First-principles data

At the r2SCAN+D3(BJ)-ATM level, monoclinic InNbO₄ shows an atomic volume of 12.0 Å³ per atom. In experiments on it, the volume is 11.96 Å³/atom (diffraction).
At the LDA level, pyrite-type PdAs₂ shows a near-Fermi-level density of states (DOS, window half-width ≈ 0.4 eV) of 0.212 states/eV per atom.
At the PET-MAD-S 1.6+D3(BJ) (machine-learned potential) level, trigonal Rb₃HCl₂ in P-3m1 shows a lowest zone-center optical phonon frequency (negative if imaginary) of 52.25 cm^-1.
At the SCAN+rVV10 level, tetragonal BaSr₄Ca in P4/mmm shows an atomic volume of 54.1 Å³ per atom.
According to rVV10, Hf2SnSTeSe4 in P1 has a ρ of 6.451 g/cm3, a mean NN distance of 2.666 angstrom, a cell parameter a of 6.066 angstrom, a unit-cell parameter b of 6.687 angstrom, a c-axis lattice parameter of 6.901 angstrom and an average bond length from Se to its 3 closest atoms of 2.761 angstrom.
At the HSE06+D3(BJ) level, trigonal HfSn₃S₃Se₅ in P3m1 shows a ΔEf of -0.79 eV per atom.
According to HSE06, tetragonal BaInGaTe₄ in P-42m has a calculated bandgap energy of 1.43 eV.
According to PBEsol, Y6Si3Te2S in C2/m has a calculated bandgap energy of 0.00 eV.
At the r2SCAN level, tetragonal Zn₄SSe₂Te in I-42m (uniaxial strain ε = -1% along [001]) shows an atomic volume of 23.2 Å³ per atom.
According to HSE06, cubic Cu₃PTe₄ in P-43m has a lowest zone-center optical phonon frequency (negative if imaginary) of 55.38 cm^-1.
At the PBEsol level, tetragonal Be₂CuScTe₄ in I-42m shows an atomic volume of 25.6 Å³ per atom.
According to MACE-MPA-0+D3(BJ) (machine-learned potential), cubic SrMgTi₂O₆ in Fm-3m has a Debye temperature ΘD from the average sound velocity of 696.8 K.
According to r2SCAN, rhombohedral CsInBr₂ in R-3m (under biaxial strain of +2.25% in the (0001) plane) has an E_strain of 1.475 meV atom⁻¹ and a direction-averaged in-plane stress σip (positive for tension) of 0.245 GPa.
According to M08-HX, monoclinic AlSi₃C₃N in Pm has a calculated minimum vertical band gap of 6.801 eV.
According to EAM (force field), orthorhombic Ta₆NiPt₃ in Amm2 (under biaxial strain of +1.5% in the (100) plane) has an E_strain of 5.862 meV atom⁻¹ and a direction-averaged in-plane stress σip (positive for tension) of 3.654 GPa.
At the LDA level, tetragonal Ti₂Co in I4/mcm shows an atomic volume of 13.9 Å³ per atom. Measurements on Ti2Co (Fd-3m) find a volume of 12.70 Å³/atom (diffraction).